DFT results

compound, space group, system, observed, method, remark, result
orthorhombic NbWO₅, Amm2, "+2.4% (001) biaxial strain, out-of-plane dimension fixed", -, DFT-PBEsol, -, density of states N(E) averaged over approximately EF ± 0.2 eV 0.476 states/eV per atom; ΔE vs. the undeformed cell 25.98 meV atom⁻¹; half-trace of the in-plane stress tensor (compression negative) 12.80 GPa
hcp Pd, P63/mmc, -, -, GFN1-xTB (tight binding), without LO-TO splitting, maximum zone-center phonon frequency (no LO-TO splitting) 184 cm⁻¹
MoHf2C3, P63mc, +4.5% uniaxial strain along [11-20], -, DFT-PBEsol, -, V/N 14.2 A^3/atom
Al2TaNbO8, Pnc2, -0.75% biaxial strain in the (100) plane, -, HSE06@PBE, -, computed bandgap 4.95 eV
tetragonal ordered Sc₀.₅In₀.₅N, P4/mmm, "ε_[001] = +0.75%, uniaxial", -, DFT-PBEsol, -, effective mass of electrons 0.12 m0
tetragonal KLaRu₂O₆, I4̄2m, -, -, MACE-MPA-0 (machine-learned potential), -, lowest optical phonon frequency at Γ (imaginary shown as negative) -75.79 cm⁻¹
monoclinic ordered PbS₀.₅Se₀.₂₅Te₀.₂₅, Pm, -, -, optB88-vdW, without LO-TO splitting, maximum zone-center phonon frequency (no LO-TO splitting) 208 cm⁻¹
monoclinic BiSb, P2₁/m, "ε_[001] = -2%, uniaxial", -, DFT-PBE, -, longest Bi–neighbour distance in the first coordination sphere 3.492 angstrom; mean transverse normal strain 0.280 %
In3Ga, Cmmm, at 2 GPa, -, DFT (LDA), -, V/N 22.3 A^3/atom
tetragonal Fe₁₃Mn₃, P4/mmm, -, -, AM05, -, magnetization M 1.86 μ_B/atom
α-CaAlF₅, -, +4.5% shear deformation between [001] and [010], -, PBE+D3(BJ), doubtful, orientationally averaged effective hole mass (harmonic average) 5.491 m0
trigonal In₄GaAlN₆, P3m1, -, -, GFN1-xTB (tight binding), -, K0 83 GPa
monoclinic InScO₃, C2/m, under 5 GPa, -, DFT-PBEsol, -, total (electronic + ionic) dielectric constant 17.1
α-quartz SiO₂, P3₂21, -, "shear modulus 45.6 GPa (quartz), Young's modulus 76 GPa (quartz, single crystal, whisker, tensile along whisker axis), C11 86.8 GPa (296 K, ultrasonic pulse-echo), C12 7.09 GPa (α quartz, single crystal), C13 11.8 GPa (at 303 K, by resonant ultrasound spectroscopy, on single crystals), C33 107.2 GPa (α-quartz, 298 K, constant electric field)", rigid-ion Morse (force field), doubtful: the cell is unstable against strain in DFT, isotropic shear modulus μ (Hill approximation) 40.72 GPa; E_Hill 90.03 GPa; c11 86.55 GPa; c12 8.82 GPa; c13 11.80 GPa; c33 106.4 GPa
ScGaZnO4, R3m, -, -, DFT-PBE, -, density 4.946 g/cc; ⟨dNN⟩ 1.990 angstrom; unit cell dimension a 3.313 angstrom; unit-cell edge length c 25.87 angstrom; average nearest-neighbor distance at the 6-coordinate Sc site 2.161 angstrom
rhombohedral ordered In₀.₇₅Al₀.₂₅P₀.₂₅As₀.₇₅, R3m, under biaxial strain of +1.5% in the (0001) plane, -, PBE+D3(BJ), -, computed bandgap 0.38 eV
wurtzite ZnS, P63mc, -, "density 4.09 g/cm³ (wurtzite 2H, X-ray density), a = 3.82, c = 6.26 Å (wurtzite 2H, synthetic)", DFT-r2SCAN, -, density 4.134 g/cc; ⟨dNN⟩ 2.333 angstrom; unit cell dimension a 3.805 angstrom; unit-cell edge length c 6.244 angstrom; shortest Zn–X distance (X any atom) 2.333 angstrom
K2In3Ga3, R3m, -, -, DFT-PBEsol, -, V/N 24.8 A^3/atom
tetragonal CrHfN₂, P4/mmm, -, -, SevenNet-l3i5 (machine-learned potential), -, heat of formation -1.09 eV/atom
tetragonal Cu₄GaVO₈, I4̄m2, -, -, DFT-PBEsol, -, unit cell dimension a 5.554 angstrom; density 5.467 g/cc; ⟨dNN⟩ 1.831 angstrom
FeB, Pnma, -0.5% uniaxial strain along [001], "unstrained FeB (Pnma): band gap 0 eV (a metal, no gap)", DFT-PBEsol, -, computed bandgap 0.00 eV
orthorhombic ZrGe₂, Cmcm, "ε_[100] = +2.4%, uniaxial", unstrained ZrGe2 (Cmcm): volume 17.78 Å³/atom (diffraction), MACE-MPA-0 (machine-learned potential), -, V/N 18.4 A^3/atom
Ni2Ag3Cu11, P3m1, -, -, DFT (LDA), -, density of states N(E) averaged over approximately EF ± 0.4 eV 0.441 states/eV per atom
Li2CdZnF6, R3, +0.8% uniaxial strain along [11-20], -, HSE06@PBE, -, computed bandgap 6.27 eV
rhombohedral ordered Ge₁.₅Si₁.₅N₄, R3̄m, -, -, SevenNet-l3i5 (machine-learned potential), -, heat of formation -0.50 eV/atom
Ca2TiVO6, P4/mmm, -, -, DFT-PBEsol, -, density 4.161 g/cc; ⟨dNN⟩ 2.048 angstrom; unit cell dimension a 3.796 angstrom; unit-cell edge length c 7.614 angstrom; average nearest-neighbor distance at the 6-coordinate V site 1.891 angstrom
trigonal MgGeZnO₃, P3m1, in the unit cell of MgCdZnO₃, -, DFT-HSE06, -, computed bandgap 2.03 eV
Sc3NiSi3, C2/m, -3% biaxial strain in the (001) plane, -, MACE-MPA-0 (machine-learned potential), -, ΔE vs. the undeformed cell 19.69 meV atom⁻¹; half-trace of the in-plane stress tensor (compression negative) -6.560 GPa
rhombohedral ordered Mg₀.₆₂₅Zn₀.₃₇₅S, R3m, under 2.5 GPa, -, MACE-MPA-0 (machine-learned potential), -, V/N 17.0 A^3/atom
hexagonal ordered MnSn₀.₅Si₀.₅, P6̄m2, -, -, revTPSS, doubtful, density of states N(E) averaged over approximately EF ± 0.4 eV 0.559 states/eV per atom; spin polarization near the Fermi level -8.88 %
orthorhombic TiIr₃O₈, Cmmm, -, -, SevenNet-0 (machine-learned potential), -, lowest optical phonon frequency at Γ (imaginary shown as negative) 109.0 cm⁻¹
orthorhombic ScTaO₄, Cmmm, -, -, DFT-PBE, without LO-TO splitting, maximum zone-center phonon frequency (no LO-TO splitting) 791 cm⁻¹